When InAlPSb [Pmm2, No. 25] (+2% biaxial strain in the (001) plane, other dimensions held) is calculated with revPBE+D3(BJ), the wavenumber of the lowest-lying optical phonon at the Brillouin zone centre (negative if imaginary) is 62.04 cm⁻¹.

When ZrTaC2 [P4/mmm, No. 123] is calculated with DFT-r2SCAN, the wavenumber of the lowest-lying optical phonon at the Brillouin zone centre (negative if imaginary) is 189.4 cm⁻¹.

We ran PET-OMat-S (machine-learned potential) on Cd2SSe [P-4m2, No. 115] (+2% uniaxial strain along [100], other dimensions held) and found that its wavenumber of the lowest-lying optical phonon at the Brillouin zone centre (negative if imaginary) is 49.84 cm⁻¹.

When Ba2TiSnO6 [Fm-3m, No. 225] (+2.25% biaxial strain in the (110) plane) is calculated with DFT-PBE, the wavenumber of the lowest-lying optical phonon at the Brillouin zone centre (negative if imaginary) is 100.0 cm⁻¹, the ⟨ε_∞⟩ is 5.431 and the n_avg (long-wavelength limit, mean over directions) is 2.331.

When ZrSiO4 [P-42_1m, No. 113] is calculated with DFT-PBE, the wavenumber of the lowest-lying optical phonon at the Brillouin zone centre (negative if imaginary) is 36.08 cm⁻¹, the ⟨ε_∞⟩ is 4.617, the n_avg (long-wavelength limit, mean over directions) is 2.149 and the refractive index difference n_e − n_o is 0.108. Measurements on ZrSiO4 (phase not stated) find an electronic permittivity of 3.8 (from refractive index squared). Measurements on ZrSiO4 (zircon, I41/amd) find a refractive index of 1.95 (average) and a size of the birefringence of 0.055 (single crystal, visible).

We ran DFT-r2SCAN on Sc4InN5 [I4/mmm, No. 139] and found that its wavenumber of the lowest-lying optical phonon at the Brillouin zone centre (negative if imaginary) is 116.6 cm⁻¹.

We ran PET-OMat-S (machine-learned potential) on Zn7Mg [P-6m2, No. 187] and found that its wavenumber of the lowest-lying optical phonon at the Brillouin zone centre (negative if imaginary) is 82.58 cm⁻¹.

When In4P3As [Cm, No. 8] is calculated with GFN1-xTB (tight binding), the wavenumber of the lowest-lying optical phonon at the Brillouin zone centre (negative if imaginary) is 32.97 cm⁻¹.

We ran PET-MAD-S 1.6 (machine-learned potential) on Sn2Zn3SeTe4 [Cm, No. 8] and found that its wavenumber of the lowest-lying optical phonon at the Brillouin zone centre (negative if imaginary) is 20.96 cm⁻¹.

When B4 MgO (on the lattice of ZnO) is calculated with DFT-PBEsol, the wavenumber of the lowest-lying optical phonon at the Brillouin zone centre (negative if imaginary) is 170.6 cm⁻¹.

We ran PET-MAD-S 1.6 (machine-learned potential) on GeSnO4 [P21/c] (+1.6% biaxial strain in the (001) plane, other dimensions held) and found that its wavenumber of the lowest-lying optical phonon at the Brillouin zone centre (negative if imaginary) is 137.7 cm⁻¹.

When GeSi2O6 [C2, No. 5] is calculated with DFT-r2SCAN, the wavenumber of the lowest-lying optical phonon at the Brillouin zone centre (negative if imaginary) is 127.1 cm⁻¹.

We ran DFT-r2SCAN on TiTaC [P3m1, No. 156] and found that its wavenumber of the lowest-lying optical phonon at the Brillouin zone centre (negative if imaginary) is 157.1 cm⁻¹.

When Mn3Co3Sn2 [P4mm, No. 99] is calculated with SevenNet-l3i5 (machine-learned potential) (remark: not the ground state), the wavenumber of the lowest-lying optical phonon at the Brillouin zone centre (negative if imaginary) is 94.44 cm⁻¹.

When Hf2Ge2SeS [P4mm, No. 99] is calculated with PET-OMAD-S (machine-learned potential), the wavenumber of the lowest-lying optical phonon at the Brillouin zone centre (negative if imaginary) is 87.17 cm⁻¹.

When A-type La2O3 (+3% biaxial strain in the (0001) plane) is calculated with DFT-PBE, the wavenumber of the lowest-lying optical phonon at the Brillouin zone centre (negative if imaginary) is 96.81 cm⁻¹ and the ⟨ε_∞⟩ is 4.802. Experimentally, unstrained La2O3 (P-3m1) has an electronic permittivity of 4 (from refractive index squared).

We ran MACE-MPA-0 (machine-learned potential) on Cd2ZrSnO6 [P4/mmm] and found that its wavenumber of the lowest-lying optical phonon at the Brillouin zone centre (negative if imaginary) is -180.6 cm⁻¹.

When Ga2PAs [P3m1, No. 156] (on the lattice of In2PAs) is calculated with PET-OMAD-S+D3(BJ) (machine-learned potential), the wavenumber of the lowest-lying optical phonon at the Brillouin zone centre (negative if imaginary) is 70.86 cm⁻¹.

We ran PBE+D3(BJ) on 2H-WSSe (+1% biaxial strain in the (0001) plane) and found that its wavenumber of the lowest-lying optical phonon at the Brillouin zone centre (negative if imaginary) is 27.33 cm⁻¹, its ⟨ε_∞⟩ is 12.53 and its n_avg (long-wavelength limit, mean over directions) is 3.540.

We ran PBE+D3(BJ) on W4SeS7 [R3m] (+0.5% biaxial strain in the (0001) plane) and found that its wavenumber of the lowest-lying optical phonon at the Brillouin zone centre (negative if imaginary) is 124.5 cm⁻¹ and its ⟨ε_∞⟩ is 12.06.

When LaLi2In [Fm-3m] is calculated with DFT-PBEsol, the wavenumber of the lowest-lying optical phonon at the Brillouin zone centre (negative if imaginary) is 93.70 cm⁻¹.

When A15 Nb3Pt [Pm-3n] (at 6 GPa) is calculated with DFT-PBEsol, the wavenumber of the lowest-lying optical phonon at the Brillouin zone centre (negative if imaginary) is 72.50 cm⁻¹.

When WMoO6 [P4mm, No. 99] (at 6 GPa) is calculated with MACE-MPA-0 (machine-learned potential), the wavenumber of the lowest-lying optical phonon at the Brillouin zone centre (negative if imaginary) is -97.76 cm⁻¹.

When HfTe2 [P-3m1, No. 164] (-4.5% uniaxial strain along [1-100]) is calculated with PBE+D3(BJ), the wavenumber of the lowest-lying optical phonon at the Brillouin zone centre (negative if imaginary) is 102.8 cm⁻¹.

When TiRuIrAl [P4mm] (+3% uniaxial strain along [001], other dimensions held) is calculated with DFT-PBE, the wavenumber of the lowest-lying optical phonon at the Brillouin zone centre (negative if imaginary) is 128.2 cm⁻¹.

When half-Heusler ScPdSb (+2.25% biaxial strain in the (110) plane, other dimensions held) is calculated with DFT-PBEsol, the wavenumber of the lowest-lying optical phonon at the Brillouin zone centre (negative if imaginary) is 156.2 cm⁻¹.

We ran DFT-PBE on hexagonal GeO2 and found that its wavenumber of the lowest-lying optical phonon at the Brillouin zone centre (negative if imaginary) is 110.3 cm⁻¹, its ⟨ε_∞⟩ is 3.125, its n_avg (long-wavelength limit, mean over directions) is 1.768 and its refractive index difference n_e − n_o is 0.031. In the lab, it shows a refractive index of 1.735 (quartz) and a size of the birefringence of 0.04 (hexagonal). In the lab, GeO2 (P42/mnm) shows an electronic permittivity of 4.1 (in the basal plane).

When a nanosheet of InGaS2 is calculated with DFT-PBEsol, the wavenumber of the lowest-lying optical phonon at the Brillouin zone centre (negative if imaginary) is 53.80 cm⁻¹.

When BaB6 [Pm-3m, No. 221] (-3.6% biaxial strain in the (110) plane) is calculated with PET-OMAD-S+D3(BJ) (machine-learned potential), the wavenumber of the lowest-lying optical phonon at the Brillouin zone centre (negative if imaginary) is 198.1 cm⁻¹.

When a nanosheet of FeSe (+1.5% biaxial strain in its plane) is calculated with DFT-PBEsol (remark: doubtful), the wavenumber of the lowest-lying optical phonon at the Brillouin zone centre (negative if imaginary) is 149.1 cm⁻¹.

We ran PBE+D3(BJ) on Mo3SnS8 [P-6m2] and found that its wavenumber of the lowest-lying optical phonon at the Brillouin zone centre (negative if imaginary) is 19.99 cm⁻¹.

We ran PET-OMat-S (machine-learned potential) on Cd2GaTaAs4 [Pmm2, No. 25] and found that its wavenumber of the lowest-lying optical phonon at the Brillouin zone centre (negative if imaginary) is 33.81 cm⁻¹.